DFT results

- cubic KTO, initial space group P4mm: DFT (PBEsol) computed band gap 2.08 eV [measured: band gap 3.62 eV (perovskite, cubic, 286 K, second of two analyses, Faraday effect)]
- YSeCl (Pmmn): HSE06+D3 volume 29.2 Å³ per atom
- CdZn₇O₈ (P3m1), under biaxial strain of +2% in the (112̄0) plane, other dimensions fixed: DFT (r2SCAN) (remark: doubtful: two programs disagree under PBEsol) energy relative to the unstrained cell 9.268 meV/atom
- MnIr3Al2 (P-3m1): vdW-DF-C09 net moment 0.67 μB per atom
- NiCuAl4 (P3m1): SCAN+rVV10 computed band gap 0.00 eV
- MnPtFe₆ (P6̄m2): DFT (PBEsol) (remark: doubtful) elastic constant C13 93.48 GPa, elastic constant C33 492.9 GPa, elastic constant C44 145.6 GPa, largest spin moment on one atom 2.045 μB, Poisson's ratio (Hill average) 0.223, longitudinal speed of sound in a polycrystal 6.221 km/s
- KLaTe₄ (P4/nbm): LDA+U volume 33.4 Å³ per atom
- MgZn₆S₆Se (R3m), -2% equibiaxial strain in (0001): PET-OMat-S+D3(BJ) (machine-learned potential) energy relative to the unstrained cell 7.242 meV/atom, mean in-plane stress, positive in tension -2.936 GPa
- Cu₂CdSnTe₄ (I4̄2m), -2.4% equibiaxial strain in (110): MACE-MPA-0 (machine-learned potential) volume 30.4 Å³ per atom
- XeF4 (I4/m), at 8 GPa: HSE06+D3 (remark: without LO-TO splitting) top optical phonon 586 cm⁻¹
- Y₄Al₅Zn (Amm2), -0.5% strain applied along the [100] axis: MACE-MPA-0 (machine-learned potential) energy relative to the unstrained cell 0.207 meV/atom, uniaxial stress, positive in tension -0.601 GPa
- CdHgSeTe (P4/nmm): DFT (r2SCAN) computed band gap 0.00 eV
- Ge5Te6 (R-3m), -1% biaxial strain in the (0001) plane: r2SCAN+rVV10 lattice constant a 4.039 Å, lattice constant c 62.42 Å, density 6.378 g/cm³, mean distance to the nearest neighbour 2.826 Å, shortest distance from Te to its first shell of neighbours 2.770 Å, longest distance from Te to its first shell of neighbours 3.155 Å
- NbRu₂Al (P4/mmm): DFT-LDA density of states within about 0.2 eV of the Fermi level 0.320 states/eV per atom, mean Fermi velocity 4.450 10⁵ m/s
- MgMnRu₄Ga₂ (P4/mmm), ordered, space group P4/mmm, 100% unlike pairs: DFT (PBEsol) lattice constant a 4.214 Å, lattice constant c 6.043 Å, density 9.643 g/cm³, mean distance to the nearest neighbour 2.574 Å
- Cs2NaTiCl6 (Fm-3m): PET-OMat-S (machine-learned potential) volume 29.4 Å³ per atom
- AuIn₃P₂Te₂ (P4̄m2): hybrid DFT (HSE06) volume 29.2 Å³ per atom
- CoCu₂Al₄ (Cmmm): PET-OMat-S (machine-learned potential) shear modulus (Hill average) 76.39 GPa, Young's modulus (Hill average) 189.7 GPa, Poisson's ratio (Hill average) 0.241, longitudinal speed of sound in a polycrystal 6.678 km/s, transverse speed of sound in a polycrystal 3.898 km/s, elastic Debye temperature 535.7 K
- Nb₃Os (P4/mmm): PBEsol+DMFT largest lasting moment of a d shell in the paramagnet 0.070 μB, largest instantaneous moment of a d shell 1.716 μB, mass enhancement of the quasiparticles 1.070
- In₂Pb (Fm3̄m): DFT-LDA volume 30.4 Å³ per atom
- Ni₅Pd (P4/mmm): EAM (force field) shear modulus (Hill average) 67.93 GPa, Young's modulus (Hill average) 178.8 GPa, elastic constant C11 282.1 GPa, elastic constant C12 78.78 GPa, elastic constant C13 135.8 GPa, elastic constant C33 196.5 GPa
- chalcopyrite-type ZGP: PET-OMat-S (machine-learned potential) volume 20.5 Å³ per atom [measured: volume 20.05 Å³/atom (diffraction)]
- silicon monosulfide (Cmc2₁), uniaxial ε_[100] = +2.25%, ε_⊥ = 0: r2SCAN+D3(BJ) (remark: doubtful: the cells may differ in a second way, such as a distortion that only some of them made, so their differences needn't come from the stated change) computed smallest direct gap 0.330 eV
- Mo₂VSe₂Te₄ (P3m1), +1% equibiaxial strain in (0001): r2SCAN+rVV10 largest spin moment on one atom 1.297 μB, energy relative to the unstrained cell 2.146 meV/atom, mean in-plane stress, positive in tension 1.395 GPa
- CsLiO2 (C2/c): SevenNet-l3i5 (machine-learned potential) (remark: doubtful: it relaxed to a cell whose proportions differ from the given one's by over 8%) bulk modulus 19 GPa
- Pt (R-3m), -1% biaxial strain in the (0001) plane: DFT (PBEsol) density of states within about 0.2 eV of the Fermi level 1.710 states/eV per atom, mean Fermi velocity 3.834 10⁵ m/s, energy relative to the unstrained cell 3.744 meV/atom, mean in-plane stress, positive in tension -4.603 GPa
- SrPbMgH6 (P3m1), +3.6% shear strain between [0001] and [1-100]: TM onset of strong absorption (10 per μm) 3.006 eV, reflectance at 589 nm 24.82 %, refractive index at 589 nm 2.986, extinction coefficient at 589 nm 0.000, refractive index at 193 nm 1.525, extinction coefficient at 193 nm 1.711
- YAuCu₄ (F4̄3m): DFT (r2SCAN) (remark: without LO-TO splitting) top optical phonon 279 cm⁻¹
- Ti4CoCu (P4/mmm), -1% biaxial strain in the (110) plane: EAM (force field) (remark: doubtful: it relaxed to a cell whose proportions differ from the given one's by over 8%) energy relative to the unstrained cell 2.146 meV/atom, mean in-plane stress, positive in tension -2.257 GPa
- Sc₃Al₂N₅ (I4̄m2), keeping the Sc₃Ga₂N₅ lattice: MGGAC computed smallest direct gap 2.700 eV
- Al₃AsS₃ (Cm): evGW0@r2SCAN computed band gap 2.91 eV
- Cd5Hg2Te7 (R3m), +1.5% biaxial strain in the (0001) plane: DFT (r2SCAN) volume 36.0 Å³ per atom